Computed values

HSE predicts that CaCu3Ge4O12 in Im-3 has a lattice parameter a of 7.211 Å, a crystallographic density Dx of 6.317 g/cc, an average nearest-neighbour interatomic distance of 1.940 Å and an average distance between Ge and its 6 nearest neighbours of 1.898 Å. Experimentally, it has a = 7.202 Å.

r²SCAN predicts that copper incorporated on the magnesium sublattice in ordered Mg0.5Zn0.5S in P-4m2 (1 of 8 replaced) has a lattice parameter a of 3.871 Å, a lattice constant c of 5.550 Å, a ⟨dNN⟩ (dopant site, 4-fold coordination) of 2.308 Å and a ΔV/V (per-atom volumes) of -1.442 %.

r²SCAN gives phosphorus incorporated on the tellurium sublattice (next to 2 Be and 2 Zn) in BeZn3Te4 in P-4m2 (1 of 16 replaced) a lattice parameter a of 4.188 Å, a lattice constant c of 12.03 Å, a ⟨dNN⟩ (dopant site, 4-fold coordination) of 2.250 Å and a ΔV/V (per-atom volumes) of -2.408 %.

r2SCAN+D3(BJ) gives berndtite (SnS2) in P-3m1 a lattice parameter a of 3.659 Å and a lattice constant c of 5.955 Å. Experimentally, it has a = 3.646, c = 5.893 Å (trigonal layered, single crystal, single-crystal XRD).

r2SCAN+D3(BJ) predicts that OsCl4 in Cmmm has a lattice parameter a of 7.965 Å, a cell length b of 8.291 Å and a lattice constant c of 3.586 Å. Experiment gives OsCl4 (Cmmm) a = 7.929, b = 8.326, c = 3.56 Å (experimental cell quoted from Inorg. Chem. 16, on the paper's own axes).

HSE gives Rb2NaMnO4 in P2_1/m a lattice parameter a of 5.979 Å, a cell length b of 6.011 Å, a lattice constant c of 7.881 Å, a crystallographic density Dx of 3.672 g/cc, an average nearest-neighbour interatomic distance of 2.051 Å and an angle between the a and c axes of the conventional cell of 92.77 degrees. Experimentally, it has a = 5.908, b = 5.982, c = 7.95 Å (on the paper's own axes).

r²SCAN predicts that CdHgZn6Te8 in Cm has a lattice parameter a of 30.01 Å, a cell length b of 4.386 Å, a lattice constant c of 7.586 Å, a crystallographic density Dx of 5.932 g/cc, an average nearest-neighbour interatomic distance of 2.671 Å and an angle between the a and c axes of the conventional cell of 104.6 degrees.

r²SCAN gives chromium incorporated on the yttrium sublattice in Y2C3N6 in P-1 (1 of 6 replaced) a lattice parameter a of 3.668 Å, a cell length b of 5.180 Å, a lattice constant c of 7.467 Å, a ⟨dNN⟩ (dopant site, 7-fold coordination) of 2.236 Å and a ΔV/V (per-atom volumes) of -2.956 %.

r²SCAN gives HgIn4Sb4Te in Cm (remark: doubtful: the k-mesh, or the interpolation on it, may be too coarse) a lattice parameter a of 8.008 Å and a cell length b of 4.666 Å.

GGA-PBEsol predicts that gallium incorporated on the tin sublattice in Mn2AgSnSe4 in I-42m (1 of 4 replaced) has a lattice parameter a of 5.826 Å, a lattice constant c of 11.74 Å, a ⟨dNN⟩ (dopant site, 4-fold coordination) of 2.430 Å and a ΔV/V (per-atom volumes) of -2.082 %.

r2SCAN+D3(BJ) predicts that Hf2Sn2S5Se3 in Pm has a lattice parameter a of 6.394 Å, a cell length b of 3.696 Å, a lattice constant c of 12.24 Å and an angle between the a and c axes of the conventional cell of 90.56 degrees.

GGA-PBEsol predicts that Zr2PtNiGe4 in Pm has a lattice parameter a of 5.626 Å, a cell length b of 3.797 Å, a lattice constant c of 6.371 Å, a crystallographic density Dx of 8.868 g/cc, an average nearest-neighbour interatomic distance of 2.501 Å and an average distance between Pt and its 6 nearest neighbours of 2.527 Å.

r²SCAN gives cobalt incorporated on the aluminum sublattice in Hf3AlN in Cmcm (1 of 6 replaced) a lattice parameter a of 3.304 Å, a cell length b of 11.31 Å, a lattice constant c of 8.796 Å, a ⟨dNN⟩ (dopant site, 8-fold coordination) of 2.758 Å and a ΔV/V (per-atom volumes) of -1.134 %.

HSE gives scandium incorporated on the yttrium sublattice in wakefieldite (YVO4) (1 of 6 replaced) a lattice parameter a of 7.077 Å, a lattice constant c of 6.225 Å, a ⟨dNN⟩ (dopant site, 8-fold coordination) of 2.292 Å and a ΔV/V (per-atom volumes) of -1.901 %.

r²SCAN gives CuAu-type NbIr a lattice parameter a of 2.861 Å and a lattice constant c of 3.871 Å. In the lab, it shows a = 2.848, c = 3.859 Å (diffraction).

r²SCAN gives ZrIr3Ge4 in Pm a lattice parameter a of 5.707 Å, a cell length b of 3.816 Å, a lattice constant c of 6.173 Å, a crystallographic density Dx of 11.84 g/cc, an average nearest-neighbour interatomic distance of 2.507 Å and an average distance between Zr and its 10 nearest neighbours of 2.830 Å.

GGA-PBEsol predicts that Sm2MnNiO6 in P2_1/c has a lattice parameter a of 5.320 Å, a cell length b of 5.373 Å and a lattice constant c of 9.236 Å. In experiments on it, a = 5.356, b = 5.539, c = 7.617 Å (monoclinic double perovskite, 300 K, powder XRD Rietveld, on the paper's own axes).

r²SCAN predicts that Pd12AuSn3 in P4/mmm has a lattice parameter a of 4.002 Å and a lattice constant c of 15.89 Å.

GGA-PBEsol predicts that gold incorporated on the iron sublattice in CsCl-type CoFe (1 of 16 replaced) has a lattice parameter a of 2.818 Å, a ⟨dNN⟩ (dopant site, 8-fold coordination) of 2.547 Å and a ΔV/V (per-atom volumes) of 1.720 %.

r²SCAN predicts that NbW4AlN6 in P3m1 has a lattice parameter a of 2.977 Å and a lattice constant c of 18.33 Å.

r²SCAN predicts that silicon incorporated on the germanium sublattice in α-ThSi2-type LaGe2 in I4_1/amd (1 of 20 replaced) has a lattice parameter a of 4.317 Å, a lattice constant c of 15.46 Å, a ⟨dNN⟩ (dopant site, 3-fold coordination) of 2.452 Å and a ΔV/V (per-atom volumes) of -0.467 %.

r2SCAN+D3(BJ) predicts that cinnabar (HgS) has a lattice parameter a of 4.185 Å and a lattice constant c of 9.562 Å. In experiments on it, a = 4.149, c = 9.495 Å (α, cinnabar).

r²SCAN gives cadmium incorporated on the copper sublattice in roquesite (CuInS2) (doped with 25% cadmium) a lattice parameter a of 5.638 Å, a lattice constant c of 11.38 Å, a ⟨dNN⟩ (dopant site, 4-fold coordination) of 2.547 Å and a ΔV/V (per-atom volumes) of 6.627 %.

r²SCAN predicts that CrPd4 in I4/m (remark: not the ground state) has a lattice parameter a of 6.156 Å, a lattice constant c of 3.914 Å, a crystallographic density Dx of 10.69 g/cc, an average nearest-neighbour interatomic distance of 2.740 Å and a closest atom–atom distance of 2.737 Å.